{"formula": "MnNi4Ge", "case": "slab model of the (100) surface, ≈11-Å-thick layer, indices in the ordered crystal's lattice basis", "xc": "HSE06", "theoretical energy gap [eV]": 0.00}
{"formula": "AgCu8(0001) slab", "sg": "R-3, No. 148", "case": "12.5 Å thin film", "xc": "PBEsol", "theoretical energy gap [eV]": 0.00}
{"formula": "HgGa4P4Se(11-20) slab", "sg": "R3m, No. 160", "case": "3.9 Å thin film", "xc": "HSE06", "theoretical energy gap [eV]": 2.45}
{"formula": "NiCu5(11-20) slab", "sg": "P-3m1, No. 164", "case": "7.5 Å thin film", "xc": "HSE12s", "theoretical energy gap [eV]": 0.00}
{"formula": "K3NbO2SeS", "sg": "Cm, No. 8", "xc": "LDA", "theoretical energy gap [eV]": 2.80}
{"formula": "TaNbWMo3", "sg": "P2_1/m, No. 11", "xc": "HSEsol", "theoretical energy gap [eV]": 0.00}
{"formula": "AuAg4Al", "sg": "Cmmm", "case": "(010) surface, 12.5 Å film", "xc": "HSE03", "theoretical energy gap [eV]": 0.00}
{"formula": "K5AuCl4", "sg": "C2/m", "case": "(010) surface, 6.7 Å film", "xc": "HSE06", "theoretical energy gap [eV]": 3.55}
{"formula": "Cd6Se5Te", "sg": "P31m", "case": "(10-10) surface, 13.1 Å film", "xc": "HSE06", "theoretical energy gap [eV]": 2.13}
{"formula": "Zr4WZn3(1 1 0) slab", "sg": "P4/mmm, No. 123", "case": "9.5 Å thin film", "xc": "HSE06", "theoretical energy gap [eV]": 0.00}
{"formula": "Cr2AlC", "sg": "R-3m", "case": "(11-20) surface, 4.2 Å film", "xc": "HSE12s", "theoretical energy gap [eV]": 0.00, "lab value": "bulk Cr2AlC (P63/mmc): band gap = 0 eV (a metal, no gap)"}
{"formula": "CuSbS2", "sg": "C2/c", "case": "(110) surface, 9.8 Å film", "xc": "PBEsol", "theoretical energy gap [eV]": 0.22, "lab value": "bulk CuSbS2 (Pnma): band gap = 1.5 eV (approximate)"}
{"formula": "Zr2AuAl2(1 0 0) slab", "sg": "P4/mbm, No. 127", "case": "9.8 Å thin film", "xc": "r2SCAN", "theoretical energy gap [eV]": 0.00}
{"formula": "In5S7(1 1 0) slab", "sg": "C2/m, No. 12", "case": "3.6 Å thin film", "xc": "r²SCAN+SOC", "theoretical energy gap [eV]": 0.00}
{"formula": "ZrPdAg", "sg": "P6_3/mmc, No. 194", "xc": "HSE12s", "theoretical energy gap [eV]": 0.00}
{"formula": "Mg3Hf2ZrNi3", "sg": "Amm2, No. 38", "xc": "AM05", "theoretical energy gap [eV]": 0.00}